DFT results

In the lab, MgB9N (R-3m) shows a volume of 7.96 Å³/atom (293 K, diffraction).
Task: estimate the r2SCAN result for MgB₉N in R3̄m, rhombohedral.
Answer: mean atomic volume 7.9 Å^3/atom

When Sr2TiO4 (I4/mmm) is measured, the volume is 13.58 Å³/atom (diffraction).
Task: estimate the r2SCAN result for Sr₂TiO₄ (strontium orthotitanate) in P2₁/c, monoclinic.
Answer: mean atomic volume 15.5 Å^3/atom

Task: estimate the r2SCAN result for TiSnO₄ in I4̄m2, tetragonal.
Answer: mean atomic volume 12.6 Å^3/atom

Task: estimate the r²SCAN+rVV10 result for SnBr₂ (tin(II) bromide) in Pnma, orthorhombic.
Answer: mean atomic volume 31.2 Å^3/atom

Q: What does r2SCAN give for Nb₉VO₂₅ in I4̄, tetragonal?
A: The mean atomic volume is 13.6 Å^3/atom.

Task: estimate the r2SCAN result for Ho3PON4 in I4/mcm.
Answer: mean atomic volume 11.6 Å^3/atom

Experiment gives CsSb(PO4)2 (P-3) a volume of 15.50 Å³/atom (293 K, diffraction).
Q: What does r2SCAN give for CsSb(PO4)2 in P-3?
A: The mean atomic volume is 15.7 Å^3/atom.

Task: estimate the r2SCAN result for ScSbO₄ in Cmmm, orthorhombic.
Answer: mean atomic volume 11.9 Å^3/atom

Task: estimate the r²SCAN+U result for MgZnMoO₄ in Imma, orthorhombic.
Answer: mean atomic volume 11.2 Å^3/atom

Q: What does r2SCAN give for Sr₂TiO₃F₂ in P4/nmm, tetragonal?
A: The mean atomic volume is 14.0 Å^3/atom.

Task: estimate the r²SCAN+U result for Al2V4O9 in C2/c.
Answer: mean atomic volume 9.6 Å^3/atom

As measured, NbSbO4 (Pna21) has a volume of 13.47 Å³/atom (diffraction).
Task: estimate the r2SCAN result for NbSbO4 in Pnna.
Answer: mean atomic volume 13.8 Å^3/atom

Task: estimate the r2SCAN result for Sr(PF₆)F in P1̄, triclinic.
Answer: mean atomic volume 13.0 Å^3/atom

When Nd2O2Te (I4/mmm) is measured, the volume is 20.75 Å³/atom (diffraction).
Task: estimate the r2SCAN result for Nd₂O₂Te (neodymium oxytelluride) in I4/mmm, tetragonal.
Answer: mean atomic volume 21.4 Å^3/atom

Q: What does r2SCAN give for Sc2InS in R-3m?
A: The mean atomic volume is 20.9 Å^3/atom.

Q: What does r²SCAN+U give for Sr₂NbVO₆ in I4/m, tetragonal?
A: The mean atomic volume is 12.4 Å^3/atom.